Comparing methods with experiment: C13

w-AlN. Calculations give 110 GPa with PBE0, 105.1 GPa with r2SCAN, 109.5 GPa with HSE06, 97.33 GPa with PBE and 108 GPa with r²SCAN+rVV10. Measurements give 98.9 GPa (single crystal, 300 K).

hexagonal VSi2. Calculations give 78.2 GPa with r2SCAN, 129.3 GPa with MACE-MPA-0 (machine-learned potential), 87.3 GPa with PET-OMat-S (machine-learned potential), 74.52 GPa with PBE and 79.23 GPa with PBEsol. Experiment gives 68.1 GPa (experimental value quoted from Chu et al. 1996).

alpha-cristobalite SiO2 (P43212). Calculations give -7 GPa with PBEsol and -9.2 GPa with PET-OMAD-S (machine-learned potential). Experiment gives -4.4 GPa (single crystal, Brillouin scattering).

hcp Y (P63/mmc). Calculations give 21.4 GPa with PBE, 16.3 GPa with HSE06+D3, 24.14 GPa with PBEsol, 28.5 GPa with LDA and 17 GPa with r2SCAN. Experiment gives 20 GPa and 21 GPa.

6H-SiC. Calculations give 58.14 GPa with HSE06, 51.7 GPa with r2SCAN, 52 GPa with PBE, 57.58 GPa with PBEsol and 51.5 GPa with PET-OMat-S (machine-learned potential). In the lab it is 52 GPa (6-layer polytype, single crystal, 300 K) and 50 GPa (6H, single crystal).

2H-NbSe2 (P63/mmc). Calculations give 13.85 GPa with rVV10, 11.3 GPa with r²SCAN+rVV10, 13.47 GPa with vdW-DF-C09 and 9.91 GPa with r²SCAN+D3(BJ). In the lab it is 31 GPa.

rutile NiF2 (P42/mnm). Calculations give 82.7 GPa with PBE, 98.3 GPa with r2SCAN, 99 GPa with PBEsol, 88.7 GPa with HSE06 and 89.5 GPa with PBE0. Measurements give 90.9 GPa (300 K, ultrasonic pulse superposition).

paratellurite (TeO2). Calculations give 33.23 GPa with PET-OMAD-S (machine-learned potential), 21.16 GPa with PBEsol and 18.93 GPa with PBE. Measurements give 21.2 GPa.